Calculated properties

ordered Ba0.75Ca0.25Te (#65), -2% (001) biaxial strain
functional: DFT (r2SCAN)
ε(0): 12.2

Li3Zr3PdPt2Ga3 (Imm2)
functional: DFT (r2SCAN)
remark: doubtful
ε(0): 24.7

BaP2O6 (P-31m), on the lattice of RaP2O6
functional: DFT (r2SCAN)
ε(0): 11.1

PdTl2F6 (Fm-3m)
functional: DFT (PBEsol)
remark: doubtful: two programs disagree under PBEsol
ε(0): 16.1

Zn2Cd5Te7 (Imm2)
functional: DFT (PBEsol)
remark: doubtful
ε(0): 11.9

monoclinic Y2O3 (C2/m), +3.38% shear strain between [100] and [010]
functional: DFT (PBEsol)
ε(0): 21.9
experiment: Y2O3 (Ia-3): static permittivity = 15 (gate dielectric)

Y2InCu3O6 (#12)
functional: DFT (PBEsol)
ε(0): 10.9

LiKMoO4 (I-4)
functional: DFT (r2SCAN)
ε(0): 4.9

MgZn5O6 (#164), 3 GPa
functional: r2SCAN+D3(BJ)-ATM
ε(0): 18.7

sodium disulfide (#2)
functional: DFT (PBEsol)
ε(0): 7.0

CsK3H4O4 (P1)
functional: DFT (PBEsol)
remark: doubtful: it relaxed to a cell whose proportions differ from the given one's by over 8%
ε(0): 10.6

BeCu2Br4 (#121)
functional: DFT (PBEsol)
ε(0): 6.1

Mg2Si2PSbAs2 (#5)
functional: DFT (r2SCAN)
remark: doubtful
ε(0): 11.4

AgTlTe (#129)
functional: DFT (PBEsol)
remark: doubtful
ε(0): 31.5

CdMgS2 (Pmn21), -2.4% uniaxial strain along [001]
functional: DFT (r2SCAN)
ε(0): 7.5

LaAuSe2 (C2/m), -2% biaxial strain in the (001) plane
functional: DFT (r2SCAN)
ε(0): 13.9

RbScO2 (#194), uniaxial strain ∥ [1-100]: +2%, transverse dimensions constant
functional: DFT (PBEsol)
ε(0): 20.4

zinc selenide (#136)
functional: r2SCAN+D3(BJ)-ATM
ε(0): 8.8
experiment: ZnSe (phase not stated): static permittivity = 9.1 (single crystal, low frequency, cubic)

YMoN3 (Ama2), -0.75% biaxial strain in the (010) plane
functional: DFT (PBEsol)
ε(0): 24.5

ZnInF5 (#15)
functional: DFT (PBEsol)
ε(0): 9.7

Na2YBiTe4 (#10), +2% (100) biaxial strain
functional: DFT (r2SCAN)
ε(0): 27.6

CsCdAs (#12)
functional: DFT (r2SCAN)
remark: doubtful
ε(0): 12.5

ZrTiS4Br4 (#5)
functional: r2SCAN+D3(BJ)-ATM
remark: doubtful
ε(0): 7.4

PbMg4Te2Se3 (#8)
functional: DFT (r2SCAN)
ε(0): 8.6

YAlF6 (#225), -3% (001) biaxial strain
functional: BLYP
ε(0): 5.6

alpha-zinc pyrovanadate (#15), +0.75% shear, axes [010] and [100]
functional: DFT (PBEsol)
ε(0): 9.9
experiment: unstrained Zn2V2O7 (C2/c): static permittivity = 9.67 (polycrystal, microwave dielectric measurement)

K2NaInI4 (P2/m)
functional: DFT (r2SCAN)
ε(0): 9.1

cadmium aluminate (#62)
functional: DFT (PBEsol)
ε(0): 13.7

Na2BaSiTe4 (#121)
functional: DFT (PBEsol)
remark: doubtful
ε(0): 13.5

K3H2Cl (P-3m1)
functional: DFT (r2SCAN)
ε(0): 6.4

Au2SbAsS4 (#1)
functional: DFT (PBEsol)
remark: doubtful
ε(0): 20.5

FrCsAgGaF6 (#216)
functional: DFT (r2SCAN)
ε(0): 7.9